formula & space group & case & functional & remark & top zone-centre optical mode [cm^-1] & measured \\
\hline
Na2Pd3O4 & Immm & -2% uniaxial strain along [001] & r2SCAN & without LO-TO splitting & 576 & - \\
η-AuSn4 & Ccce & +1.6% biaxial strain in the (010) plane, other dimensions held & SevenNet-l3i5 (machine-learned potential) & without LO-TO splitting & 110 & - \\
YSc2Al2N5 & No. 139 & - & SevenNet-0 (machine-learned potential) & without LO-TO splitting & 738 & - \\
SrPbTi2O6 & Pmm2 & - & PBEsol & without LO-TO splitting & 719 & - \\
CaLa2Zn & No. 123 & - & r2SCAN & without LO-TO splitting & 136 & - \\
NbIr & P4/mmm & -1% uniaxial strain along [100] & r2SCAN & without LO-TO splitting & 207 & - \\
Y3CoAl3Sn2 & No. 189 & - & HSE12s & without LO-TO splitting & 331 & - \\
GaAl2As3 & P31m & - & PET-MAD-S 1.6 (machine-learned potential) & without LO-TO splitting & 361 & - \\
MgAgBi & No. 186 & - & HSE06 & without LO-TO splitting & 178 & - \\
SbSeO & I4/mmm & on the lattice of SbSO & HSE06 & without LO-TO splitting & 429 & - \\
ScTe & No. 194 & - & PET-OMat-S (machine-learned potential) & without LO-TO splitting & 212 & - \\
CrGe & P213 & - & r2SCAN & without LO-TO splitting & 306 & - \\
NaAgGa2Te4 & No. 82 & -1.5% (001) biaxial strain & PET-OMat-S (machine-learned potential) & without LO-TO splitting & 195 & - \\
NaTaOCl4 & No. 5 & -1.6% (100) biaxial strain & MACE-MPA-0+D3(BJ) (machine-learned potential) & without LO-TO splitting & 585 & - \\
Ag2ZnSiS2Te2 & No. 42 & - & PBEsol & without LO-TO splitting & 419 & - \\
3R-WS2 & No. 160 & +6.75% [11-20]/[0001] shear strain & r²SCAN+D3(BJ) & without LO-TO splitting & 440 & WS2 (P63/mmc): highest zone-centre phonon = 438 cm⁻¹ (at 300 K, by infrared reflectance, on a pressed pellet) \\